At the TM level, LuCu2In intermetallic (Fm-3m) (constrained to the LuAu2In lattice) shows a DOS within ~0.2 eV of EF of 0.396 states/eV per atom and a Fermi-surface average of vF of 6.958 10⁵ m/s.

According to PBEsol, Ti3MoIr2 intermetallic (Cmmm) (under biaxial strain of -0.5% in the (001) plane) has a DOS within ~0.2 eV of EF of 0.444 states/eV per atom, a strain-induced change in total energy of 0.814 meV/atom and a half-trace of the in-plane stress tensor (compression negative) of -1.624 GPa.

At the r2SCAN+D3(BJ) level, Al5N4 (aluminum nitride) (R-3m) shows a DOS within ~0.2 eV of EF of 0.039 states/eV per atom.

At the WC level, ErScO2 (R-3m) shows a DOS within ~0.2 eV of EF of 3.826 states/eV per atom, a Fermi-surface average of vF of 0.380 10⁵ m/s, a spin polarization near EF of -95.15 % and a largest atomic spin magnetic moment of 2.635 μB.

At the HSE03 level, TiAg intermetallic (Pmma) (under biaxial strain of +2.4% in the (010) plane) shows a DOS within ~0.2 eV of EF of 0.664 states/eV per atom, a spin polarization near EF of -3.54 %, a largest atomic spin magnetic moment of 1.292 μB and a half-trace of the in-plane stress tensor (compression negative) of 4.074 GPa.

According to TM, PtAg5 (P-6m2) has a DOS within ~0.2 eV of EF of 0.331 states/eV per atom and a relative total energy (P-62m phase taken as zero) of -14.50 meV/atom.

At the r2SCAN level, Nb4AlSnC2 (niobium aluminum tin carbide) (P-6m2) shows a DOS within ~0.2 eV of EF of 0.432 states/eV per atom.

At the r2SCAN+rVV10+SOC level, ZrNiSi (zirconium nickel silicide) (P-62m) shows a DOS within ~0.2 eV of EF of 0.489 states/eV per atom.

According to PBEsol, NbTi3Ge2 (niobium titanium germanide) (I4mm) has a DOS within ~0.2 eV of EF of 0.759 states/eV per atom, a shear modulus (VRH average) of 63.54 GPa, a Hill-averaged Young's modulus of 167.4 GPa, an elastic stiffness constant C11 of 201.3 GPa, an elastic stiffness constant C12 of 146.9 GPa and an elastic stiffness constant C13 of 92.29 GPa.

According to r2SCAN+rVV10, WNbRuCu (P2/m) has a DOS within ~0.2 eV of EF of 0.630 states/eV per atom and a Fermi-surface average of vF of 4.904 10⁵ m/s.

According to HSE06, LaPt4Zn2 (I4/mmm) (on the lattice of LaNi4Zn2) has a DOS within ~0.2 eV of EF of 0.358 states/eV per atom.

At the WC level, MnFeGa2 intermetallic (Fm-3m) shows a DOS within ~0.2 eV of EF of 1.004 states/eV per atom, a Fermi-surface average of vF of 2.173 10⁵ m/s, a spin polarization near EF of -20.77 % and a largest atomic spin magnetic moment of 2.805 μB.

According to PBEsol, LaNiGe (lanthanum nickel germanide) (I41md) has a DOS within ~0.2 eV of EF of 0.745 states/eV per atom, a shear modulus (VRH average) of 32.15 GPa, a Hill-averaged Young's modulus of 86.90 GPa, an elastic stiffness constant C11 of 139.8 GPa, an elastic stiffness constant C12 of 70.33 GPa and an elastic stiffness constant C13 of 76.76 GPa.

According to PBEsol, Au2Cu2InSn intermetallic (I4mm) has a DOS within ~0.2 eV of EF of 0.285 states/eV per atom.

According to PBEsol, zirconium monoboride (ZrB) (Cmcm) has a DOS within ~0.2 eV of EF of 0.734 states/eV per atom, a Fermi-surface average of vF of 3.695 10⁵ m/s, a shear modulus (VRH average) of 129.0 GPa, a Hill-averaged Young's modulus of 311.1 GPa, a ν (Hill average) of 0.206 and a speed of sound (longitudinal, polycrystalline) of 7.364 km s⁻¹.

At the PBEsol+SOC level, silver(II) sulphate (AgSO4) (I-4) shows a DOS within ~0.2 eV of EF of 0.617 states/eV per atom.

According to PBEsol, Co2Ir intermetallic (P-6m2) (remark: not the ground state) has a DOS within ~0.2 eV of EF of 1.321 states/eV per atom, a spin polarization near EF of 5.60 %, a shear modulus (VRH average) of 138.8 GPa, a Hill-averaged Young's modulus of 353.9 GPa, an elastic stiffness constant C11 of 504.8 GPa and an elastic stiffness constant C12 of 192.4 GPa.

According to LDA, Zr2AgAl intermetallic (Pmm2) has a DOS within ~0.2 eV of EF of 0.730 states/eV per atom and a Fermi-surface average of vF of 3.096 10⁵ m/s.

According to PBEsol+SOC, cubic perovskite calcium ferrate(IV) (Pm-3m) has a DOS within ~0.2 eV of EF of 0.234 states/eV per atom, a largest atomic spin magnetic moment of 2.684 μB and a maximum on-site orbital magnetic moment (absolute value) of 0.017 μB. Experiment gives CaFeO3 (Pnma) an ordered moment of 3.5 μB (for Fe, the larger of two Fe moments, in a spiral model, at 15 K, by neutron diffraction, on a powder).

According to r2SCAN, V7Pt intermetallic (I4/mmm) has a DOS within ~0.2 eV of EF of 0.702 states/eV per atom.

At the PBEsol level, Sc4Zr2Cr2ON (I4/mmm) shows a DOS within ~0.2 eV of EF of 0.907 states/eV per atom, a spin polarization near EF of 1.12 % and a largest atomic spin magnetic moment of 3.228 μB.

At the optB88-vdW level, Mg2Ni3As (R-3m) shows a DOS within ~0.2 eV of EF of 0.547 states/eV per atom.

According to HISS, V6RhGa (Pm-3) has a DOS within ~0.2 eV of EF of 0.609 states/eV per atom, a shear modulus (VRH average) of 75.54 GPa, a Hill-averaged Young's modulus of 204.1 GPa, an elastic stiffness constant C11 of 399.4 GPa, an elastic stiffness constant C12 of 142.8 GPa and an elastic stiffness constant C44 of 52.21 GPa.

According to rMS-RPBEl, Hf3Mo intermetallic (Immm) (constrained to the Ti3Mo lattice) has a DOS within ~0.2 eV of EF of 1.012 states/eV per atom and a Fermi-surface average of vF of 4.363 10⁵ m/s.